HSE06@PBE run on tetragonal zirconium dioxide, (001) plane strained biaxially by +3.6% finished: calculated bandgap = 5.34 eV [experiment: unstrained ZrO2 (tetragonal, P42/nmc): band gap 5.8 eV]
r2SCAN meta-GGA run on rhombohedral Bi3 Sb5 (space group R3m) (remark: doubtful: it includes the strain energy of another functional's geometry) finished: E_f = 0.00 eV/atom
PET-OMat-S (machine-learned potential) run on trigonal Ag2 Co7 Sn3 (space group P3m1) finished: volume per atom = 14.6 Å³/atom
DFT (PBEsol) run on orthorhombic Al5 As6 Ga1 (space group Pmm2), +2% [010] uniaxial strain, lateral dimensions fixed finished: mean NN distance = 2.468 Å, distance from arsenic to the closest atom in its first coordination shell = 2.467 Å, first-shell As bond distance (max.) = 2.485 Å
DFT-LDA run on orthorhombic Nb3 O8 V1 (space group Cmmm) (remark: not the ground state; doubtful: it includes the strain energy of another functional's geometry) finished: E_f = -2.91 eV/atom
DFT (PBEsol) run on monoclinic Cd3 Se1 Te2 (space group Cm) finished: cell length a = 14.91 Å, cell parameter along the b axis = 4.503 Å, c = 12.68 Å, mass density = 5.786 g/cc, mean NN distance = 2.698 Å
DFT (PBEsol) run on tetragonal Li2 O7 Pb1 Sb2 (space group I4/mmm) finished: volume per atom = 12.0 Å³/atom
r2SCAN meta-GGA run on LaYSc2O6 (space group P-3m1), -0.5% biaxial strain in the (0001) plane finished: volume per atom = 14.3 Å³/atom
DFT (PBEsol) run on trigonal Ge6 Ni2 Ru1 (space group P-3m1) (remark: doubtful) finished: DOS within ~0.2 eV of E_F = 0.411 states/eV per atom
PET-OMat-S (machine-learned potential) run on orthorhombic Mg1 Se1 Te1 Zn1 (space group Pmm2), (001) plane strained biaxially by +0.5% finished: volume per atom = 28.7 Å³/atom
PET-OMAD-S (machine-learned potential) run on cubic double perovskite BYNO (remark: without LO-TO splitting) finished: highest phonon wavenumber at q = 0 (without LO–TO splitting) = 789 1/cm [experiment: highest zone-centre phonon 806 cm⁻¹ (powder, Raman)]
EAM (force field) run on cubic Fe1 Ni1 (space group Pm-3m) (remark: doubtful: the cell is unstable against strain in DFT) finished: incompressibility = 130 GPa
AM05 run on trigonal C2 Cs2 Pt1 (space group P-3m1), (10-10) plane strained biaxially by -2.25% (remark: doubtful) finished: hole conductivity effective mass (directional harmonic mean) = 0.297 mₑ
HSE06@PBE run on monoclinic Mg1 O3 Zn2 (space group Cm), Cm atomic arrangement with 39% mixed pairs finished: calculated bandgap = 3.28 eV [experiment: Mg1 O3 Zn2 (alloy, P63mc): band gap 3.99 eV (film, optical transmission)]
PBE+D3(BJ) run on V2Sn3S8Se2 (space group P3m1), -3% biaxial strain in the (0001) plane finished: volume per atom = 20.0 Å³/atom
Stillinger-Weber (force field) run on trigonal Cd1 Hg1 Te2 (space group P3m1), P3m1 atomic arrangement with 50% mixed pairs finished: volume per atom = 33.8 Å³/atom
DFT-LDA run on Sb2Se2Te (space group R-3m), +3% biaxial strain in the (0001) plane (remark: without LO-TO splitting) finished: highest phonon wavenumber at q = 0 (without LO–TO splitting) = 184 1/cm
DFT (PBEsol) run on AgPbAs (space group P42/mmc), at 3 GPa finished: volume per atom = 25.7 Å³/atom
MACE-MPA-0 (machine-learned potential) run on orthorhombic Mg2 O12 Sb3 Ta1 (space group Cmm2) finished: Hill shear modulus = 92.63 GPa, Young's modulus E in the Hill approximation = 233.5 GPa, ν_H = 0.260, isotropic aggregate V_P = 6.773 km s⁻¹, v_t (polycrystal) = 3.856 km s⁻¹, Debye temperature Θ_D from the average sound velocity = 562.9 K
GFN1-xTB (tight binding) run on Ti4CN (space group I-4m2), +1% biaxial strain in the (001) plane finished: total energy per atom referenced to zero strain = 2.307 meV/atom, average in-plane stress (σ_xx + σ_yy)/2 (tensile > 0) = 2.707 GPa
DFT-LDA run on tetragonal Sn1 Te4 Zn3 (space group P4/mmm), P = 1 GPa finished: DOS within ~0.2 eV of E_F = 0.300 states/eV per atom
revPBE run on orthorhombic Mo3 Nb1 Ta1 W1 (space group Cmm2) (remark: doubtful: it includes the strain energy of another functional's geometry) finished: E_f = -0.03 eV/atom
rVV10 run on WMoTe4 (space group Pmma), -1% uniaxial strain along [001] finished: calculated bandgap = 0.76 eV
DFT (PBEsol) run on cubic Au1 W1 (space group Pm-3m) (remark: without LO-TO splitting) finished: highest phonon wavenumber at q = 0 (without LO–TO splitting) = 102 1/cm
EAM (force field) run on L10 NiCu, (100) plane strained biaxially by +3% finished: total energy per atom referenced to zero strain = 18.52 meV/atom, average in-plane stress (σ_xx + σ_yy)/2 (tensile > 0) = 8.255 GPa
rSCAN run on TeSeMoO9 (space group Amm2) (remark: doubtful) finished: DOS within ~0.4 eV of E_F = 0.221 states/eV per atom
PBE+D4 run on KZnP (space group P63/mmc), +2% biaxial strain in the (0001) plane finished: total energy per atom referenced to zero strain = 8.244 meV/atom, average in-plane stress (σ_xx + σ_yy)/2 (tensile > 0) = 2.646 GPa
DFT (PBEsol) run on monoclinic Ni2 Pd1 Pt1 Si4 (space group Pm), (010) plane strained biaxially by +2% finished: DOS within ~0.2 eV of E_F = 0.340 states/eV per atom, total energy per atom referenced to zero strain = 6.597 meV/atom, average in-plane stress (σ_xx + σ_yy)/2 (tensile > 0) = 3.845 GPa
DFT-LDA run on cubic manganese gallium nitride (Mn3GaN) (space group Pm-3m) finished: DOS within ~0.2 eV of E_F = 0.734 states/eV per atom, spin polarisation near the Fermi level = -25.49 %, maximum site-projected spin moment = 1.014 μB [experiment: ordered moment 2.34 μB (cubic, for Mn, 4.2 K)]
rev-vdW-DF2 run on trigonal Nb1 S2 Te2 W1 (space group P3m1), uniaxial strain ε = -3% along [11-20] finished: volume per atom = 22.4 Å³/atom
HSE06@PBE run on Ta2O5 (space group Pmm2), +4.5% shear strain between [100] and [001] finished: calculated lowest direct band-gap energy E_dir = 4.459 eV [experiment: unstrained Ta2O5 (Amm2): band gap 4.0 eV (powder, diffuse reflectance)]
vdW-DF-C09 run on CuAu-I ordered InGaAs2 (space group P-4m2), (001) plane strained biaxially by -1.5% finished: volume per atom = 25.7 Å³/atom